First-principles data

## BiAuSc2O6 (bismuth gold scandium oxide) in No. 140
r²SCAN+rVV10 results
magnetic moment: 0.00 Bohr magnetons per atom

## In2AlO4 in R-3m
r2SCAN meta-GGA results
E_f: -2.23 eV/atom

## NiGe3 (nickel germanide) in No. 4
r2SCAN meta-GGA results
atomic volume: 18.0 Å³/atom

## Zn3Sb2 in P42/nmc, no spin
r²SCAN+rVV10 results
atomic volume: 24.2 Å³/atom

## CaNi4Si4 (calcium nickel silicide) in No. 87, (3 1 0) surface plane, without spin polarization
r2SCAN meta-GGA results
E_vac − E_F: 4.15 eV

## ZrRu2O6 (zirconium ruthenium oxide) in No. 31
r2SCAN meta-GGA results
maximum on-site magnetic moment: 1.00 Bohr magnetons
net magnetization: 0.00 T
unsigned degree of spin polarisation at E_F: 0.00 %

## zinc tin phosphide in No. 115
r2SCAN meta-GGA results
E_f: -0.27 eV/atom
expt.: ZnSnP2 (I-42d): formation enthalpy -86.6 kJ/mol, or -0.224 eV/atom

## LaYSc2O6 (lanthanum yttrium scandium oxide) in No. 31
r2SCAN meta-GGA results
magnetic moment: 0.00 Bohr magnetons per atom

## Fe3O4 in Pm
r²SCAN+U results
atomic volume: 10.8 Å³/atom
expt.: Fe3O4 (Fd-3m): volume 10.54 Å³/atom (12 K, diffraction)

## ScAl3N4 in Cm
r2SCAN meta-GGA results
atomic volume: 11.3 Å³/atom

## V2Ti2Sr3NaN8 in No. 99, double counting: fixed, bands: r2scan, kelvin: 600
r²SCAN+DMFT at 600 K with a fixed double counting, paramagnetic results
gap in the paramagnetic DMFT spectral function: 0.0 eV
DMFT mass enhancement: 1.33
γ per formula unit (DMFT): 4.8 mJ/(mol K²)
largest long-time local moment (z component, paramagnetic DMFT): 0.19 Bohr magnetons
maximum instantaneous local moment along a single axis (DMFT): 1.63 Bohr magnetons

## Zr2N2Te in No. 164
r²SCAN+rVV10 results
density: 6.75 g/cm^3
formation energy ΔE_cp relative to the most competing phases: 6 meV per atom
cohesive energy per atom: 6.51 eV/atom
DOS(E_F): 0.11 per eV per atom